When IrCo in R-3m is calculated with PBEsol, the V/N is 12.4 Å^3/atom. We ran SevenNet-0 (machine-learned potential) on SnPb$_2$SeTe$_2$ in P-3m1 and found that its V/N is 32.8 Å^3/atom. We ran PBEsol on zinc blende hafnium monocarbide (-1.5% strain applied along the [001] axis) and found that its V/N is 15.8 Å^3/atom. We ran PBEsol on Na$_2$BiVO$_6$ in R3 and found that its V/N is 11.8 Å^3/atom. When cesium thallium trichloride in Fm-3m (under biaxial strain of -2% in the (001) plane) is calculated with PBEsol, the V/N is 32.4 Å^3/atom. When ordered Sn$_{0.5}$Ge$_{0.5}$Se$_2$ in P2/m (under biaxial strain of +3% in the (100) plane) is calculated with PBE+D3(BJ), the V/N is 23.8 Å^3/atom. As measured, unstrained LiAlH4 (P21/c) has a volume of 11.47 Å³/atom (diffraction). When LiAlH4 in P-43m (+1.5% biaxial strain in the (110) plane) is calculated with MACE-MPA-0 (machine-learned potential), the V/N is 11.7 Å^3/atom. In the lab, AgI (P63mc) shows a volume of 34.03 Å³/atom (diffraction). We ran PET-OMat-S (machine-learned potential) on β-silver(I) iodide and found that its V/N is 36.4 Å^3/atom. When magnesium germanium nitride in R3m (under biaxial strain of -1.6% in the (0001) plane) is calculated with r²SCAN, the V/N is 11.6 Å^3/atom. When RbScTi$_2$O$_6$ in I-42m (at a pressure of 10 GPa) is calculated with PBEsol, the V/N is 10.7 Å^3/atom. We ran MACE-MPA-0 (machine-learned potential) on LiMg$_6$InO$_8$ in P4/mmm (under biaxial strain of +0.75% in the (110) plane) and found that its V/N is 10.2 Å^3/atom. When LiNbS$_3$ in R-3c is calculated with MACE-MPA-0 (machine-learned potential), the V/N is 20.0 Å^3/atom. We ran r²SCAN on PtPdNi$_2$Ge$_4$ in Pm (under biaxial strain of +1% in the (001) plane) and found that its V/N is 15.0 Å^3/atom. As measured, PtGe (Pnma) has a volume of 16.14 Å³/atom (diffraction). We ran PBEsol on platinum monogermanide in I-4m2 and found that its V/N is 16.7 Å^3/atom. We ran EAM (force field) on Co$_2$PtAl in Pmmm and found that its V/N is 13.2 Å^3/atom. When Sr2PdZnSi6 in Cm, no. 8 (at a pressure of 15 GPa) is calculated with revPBE, the V/N is 16.9 Å^3/atom.